compound  symmetry  system  method  remark  calculated electronic band gap [eV]  experimental value
Sb2SeTeTi2  Imm2  pressurized to 1 GPa  PBEsol+DMFT  -  0.00  -
Co3N (tricobalt nitride)  P6_322  -0.8% (10-10) biaxial strain  HSEsol  -  0.00  -
In4GaB2P7  Imm2  +1% biaxial strain in the (010) plane  HSE06  -  1.04  -
MnSb2Yb  P4/nmm  ↑↓↑↓ spin order  r2SCAN  4f levels left out  0.00  -
Ge2Hf3  P4/mbm  sheared by +4.5% between the [001] and [110] axes  HSE06  -  0.00  unstrained Ge2Hf3 (P4/mbm): band gap 0 eV (metallic, no gap)
Hg5Se5TeZn  P3  lattice parameters set to Cd5ZnSe5Te values  ωB97X  -  4.21  -
AlGa4InN6  Pmm2  -  r²SCAN+D3(BJ)  -  1.77  -
MnNiSc2  P4/mmm  -  HSE06  -  0.00  -
Au2GeHgS4  Pmn2_1  -  CAM-B3LYP  -  4.35  -
BiRhSe  P2_13  +1% (111) biaxial strain  sX-LDA  -  0.40  -
Al3B2GaN6  P3m1  -  r2SCAN  -  4.06  -
In4Se3 (tetraindium triselenide)  Pnnm  sheared by +3.6% between the [010] and [001] axes  HSE06  -  0.74  unstrained In4Se3 (Pnnm): band gap 0.65 eV
AgInTe2 (silver indium telluride)  P3m1  +0.8% (0001) biaxial strain  PBEsol  -  0.00  unstrained AgInTe2 (chalcopyrite, I-42d): band gap 0.96 eV
ε-cobalt  P4_132  -3.6% (001) biaxial strain  HSE06  -  0.00  unstrained Co (P63/mmc): band gap 0 eV (a metal, no gap)
Sr5PbSe6  P-31m  on the lattice of Sr5PbTe6  HSE06  -  3.02  -
GaInLa3Pt3Sn  Pm  -3% (100) biaxial strain  HSE06  -  0.00  -
Al4CO4 (aluminum tetraoxycarbide)  Cmc2_1  +2% biaxial strain parallel to (001), zero out-of-plane strain  M06-HF  -  10.06  -
CH3Cl3Sn  Pnma  pressurized to 2 GPa  HSE06+D3  -  5.15  -
AlInPSb  P2_1/m  +1% (001) biaxial strain  HSE12s  -  0.00  -
LiS8  Cm  pressurized to 1.5 GPa  r2SCAN  -  0.00  -
NPuTe  P4/nmm  +1% (001) biaxial strain  HSE06  -  0.00  -
tetragonal pentaerythritol (C5H12O4)  -  -  rev-vdW-DF2  -  5.15  -
MoO3 (molybdic oxide)  Cmcm  +1.6% biaxial strain parallel to (100), zero out-of-plane strain  HSE06  -  1.07  unstrained MoO3 (Pnma): band gap 2.8 eV (powder, diffuse reflectance)
C10H8N2S2  P2_1/c  pressurized to 2 GPa  HSE06+D3  -  3.48  -
alpha-boron  R-3m  -  TPSS  -  1.57  B (phase not stated): band gap 1.53 eV (298 K)
CmSe2  Fm-3m  -  PBEsol  -  0.00  -
CuGaO2 (copper gallium oxide)  Pna2_1  -2.4% biaxial strain parallel to (010), zero out-of-plane strain  HSE06  doubtful  1.04  unstrained CuGaO2 (Pna21): band gap 1.47 eV (powder, diffuse reflectance absorption edge)
CdCu2S3SeSn  P1  -  B3PW91  -  1.22  -
CoFe14Pt  I4/mmm  -  PBEsol  -  0.00  -
HInO3S  P-1  -  optB86b-vdW  -  1.80  -
PSbTi2  P6_3/mmc  -1% [11-20] uniaxial strain  HSE06  -  0.00  -
MoNTa  P4/nmm  pressurized to 1.5 GPa  rev-vdW-DF2  -  0.00  -